Crystal	Symmetry	Case	Functional	Remark	Result	experiment
trigonal AsTe2	P-3m1, No. 164	-	r2SCAN+rVV10	-	shear modulus 22 GPa; Young's modulus 55 GPa	-
orthorhombic IrC3O3Cl	Pma2, No. 28	-	rev-vdW-DF2	-	formation energy -0.70 eV per atom	-
CaPr2Ni2	P-6m2	-	r2SCAN	-	density 5.00 g/cm³; energy above competing phases 3 meV/atom; states at Fermi level 0.83 per eV per atom	-
cubic BaHg3Ti4O12	Im-3, No. 204	-	r2SCAN	-	magnetic moment 0.00 μB per atom	-
RuOsAl6	Cmmm	-	HSE06	-	magnetic moment 0.00 μB per atom	-
Ca3FeN3	P63/m	-	r2SCAN	-	theoretical band gap 0.00 eV	-
cubic HfTa3Ir4Sn4	P-43m, No. 215	-	r2SCAN	-	shear modulus 62 GPa; Young's modulus 169 GPa	-
orthorhombic InGaS2	Pnma, No. 62	temperature: 300	r2SCAN+rVV10	-	lattice thermal conductivity in its best direction at 300 K by the Boltzmann equation in r2SCAN 10.02 W/(m K); mean lattice thermal conductivity with one isotope of each element at 300 K by the Boltzmann equation in r2SCAN 5.97 W/(m K); share of the heat-carrying phonons' scattering that is by four-phonon collisions at 300 K by the Boltzmann equation in r2SCAN 7.0 %; free path beyond which half of the heat is carried at 300 K by the Boltzmann equation in r2SCAN 88.1 nm; lattice thermal conductivity along a at 300 K by the Boltzmann equation in r2SCAN 2.79 W/(m K); lattice thermal conductivity along b at 300 K by the Boltzmann equation in r2SCAN 10.02 W/(m K)	-
half-Heusler YNiBi	-	temperature: 300, bands: hse06, carriers: holes, doping: 19	strained cells' stresses (r2SCAN)	-	longitudinal modulus, as AMSET was given it 160 GPa	-
(1 -1 1) triclinic Bi2OI4 surface	P-1, No. 2	-	r2SCAN+rVV10	-	surface energy 0.19 J/m²	-
monoclinic Bi3NbO7	P21, No. 4	-	HSE06	without LO-TO splitting	highest zone-center phonon 858 cm⁻¹	-
monoclinic CsFeAl2F9	C2/c, No. 15	temperature: 300	r2SCAN	without scattering by spins	lattice thermal conductivity in its best direction at 300 K by the Boltzmann equation in r2SCAN 2.93 W/(m K); mean lattice thermal conductivity with one isotope of each element at 300 K by the Boltzmann equation in r2SCAN 2.45 W/(m K); lattice thermal conductivity along a at 300 K by the Boltzmann equation in r2SCAN 1.98 W/(m K); lattice thermal conductivity along b at 300 K by the Boltzmann equation in r2SCAN 2.46 W/(m K); lattice thermal conductivity along c at 300 K by the Boltzmann equation in r2SCAN 2.93 W/(m K)	-
Ba3Pt	Pnma	-	r2SCAN	-	volume 45.2 Å³ per atom	-
orthorhombic La2CuSbS5	Pnma, No. 62	-	PBEsol, harmonic	-	lowest optical phonon at Γ (negative if imaginary) by PBEsol -5 cm⁻¹; highest phonon at Γ without the LO shift by PBEsol 338 cm⁻¹; lowest phonon among the waves that double the cell (negative if imaginary) by PBEsol 10 cm⁻¹; top of the phonon spectrum by PBEsol 342 cm⁻¹	-
rhombohedral CuFe2O4H	R-3m, No. 166	-	r2SCAN+rVV10	-	largest atomic moment 3.88 μB; magnetisation 0.00 T; lead of parallel spins over the best other order -43 meV per magnetic atom	-
cubic Mg2ZrIr	Fm-3m, No. 225	-	r2SCAN	-	density 7.93 g/cm³; energy above competing phases 365 meV/atom; cohesive energy 4.20 eV/atom; states at Fermi level 0.50 per eV per atom	-
pyrite-type PtP2	Pa-3, No. 205	-	HSE06	-	theoretical least direct gap 2.12 eV	-
Ca2TaNbO4F2	Pma2	temperature: 300	Boltzmann equation in the hybrid HSE06	-	mean lattice thermal conductivity at 300 K by the Boltzmann equation in HSE06 10.53 W/(m K); lattice thermal conductivity in its worst direction at 300 K by the Boltzmann equation in HSE06 2.64 W/(m K); ratio of the best direction's lattice thermal conductivity to the worst's at 300 K by the Boltzmann equation in HSE06 5.73; mean width of the phonons, as a share of their frequency, at 300 K by the Boltzmann equation in HSE06 1.02 %; share of the lattice thermal conductivity that is tunnelling between modes at 300 K by the Boltzmann equation in HSE06 6.56 %	-
triclinic Cs6Cd6Te11	P1, No. 1	-	r2SCAN+rVV10	-	theoretical band gap 0.50 eV	-
monoclinic Te5Se	P2/c, No. 13	-	r2SCAN	-	density 5.29 g/cm³; energy above competing phases 37 meV/atom; cohesive energy 2.28 eV/atom	-
(0 1 0) orthorhombic Ti2V2C3 surface	Cmmm, No. 65	-	r2SCAN	-	surface energy 2.35 J/m²	-
trigonal Cs2NaSn3Sb3	P3m1, No. 156	-	r2SCAN+rVV10	-	density 4.96 g/cm³; energy above competing phases 9 meV/atom; cohesive energy 2.79 eV/atom	-
tetragonal Y4BiTiTe4	I4/m, No. 87	wavelength: 633, thickness: 10	r2SCAN, from the optical spectrum	-	plasma energy of the free electrons 1.86 eV	-
(0 1 1) triclinic LiMoOBr2F3 surface	P-1, No. 2	-	r2SCAN+rVV10	perhaps lowered by a distortion	surface energy 0.14 J/m²	-
triclinic KBi(IO3)3(OH)	P-1, No. 2	-	r2SCANh	-	volume 15.5 Å³ per atom	volume 15.04 Å³/atom (293 K, diffraction)
(2 1 0) cubic LiNb6Ir surface	Pm-3, No. 200	-	r2SCAN	-	work function 3.99 eV	-
(1 1 0) tetragonal HfCu surface	P4/nmm, No. 129	-	r2SCAN+D4	-	surface energy 2.04 J/m²	-
CsRbLuGaO4	I-4	-	r2SCANh	-	electronic permittivity 2.97; lowest optical vibration at Γ 60 cm⁻¹; highest vibration at Γ, with the longitudinal shift 774 cm⁻¹	-
hexagonal SnW3O9	P6/mmm, No. 191	-	r2SCAN	-	theoretical band gap 0.00 eV	-
orthorhombic InSbO3	Pnma, No. 62	-	DD-r2SCANH with spin-orbit coupling	-	excess of the least direct gap over the band gap by DD-r2SCANH 0.17 eV	-
RbK3Hg4Sb4Te10Se2	Pm	-	r2SCANh	-	volume 38.0 Å³ per atom	-
orthorhombic GeO(SeO3)	Pnma, No. 62	-	r2SCAN+D4	-	theoretical band gap 3.37 eV	-